compound	case	method	remark	highest-frequency Γ mode without LO–TO splitting [cm-1]	measured
GaP (gallium monophosphide)	biaxial ε∥ = +2.4%, (001) plane	GFN1-xTB (tight binding)	without LO-TO splitting	290	unstrained GaP (F-43m): highest zone-centre phonon 364.2 cm⁻¹ (far-infrared ellipsometry)